Calculated properties

[MS1] platinum palladium selenide Pt3PdSe8, neutral point defect Pt_Pd in a sheet, supercell size: 48 atoms, reference: pure elements (remark: doubtful: it includes the strain energy of another functional's geometry): formation energy = -0.32 eV
[hybrid DFT (HSE06)] gold antimonide Au3Sb (Pmmn): calculated bandgap = 0.00 eV
[DFT (r2SCAN)] LuCrO4 (I41/amd): a = 7.002 Å, c lattice constant = 6.169 Å [measured: a = 7.027, c = 6.2 Å (diffraction)]
[DFT (r2SCAN)] ordered Hf2BiAs0.5P0.5 (P-3m1), neutral point defect P_i, supercell of 32 atoms: D(E) averaged from about 0.4 eV below to about 0.4 eV above EF = 0.330 states/eV per atom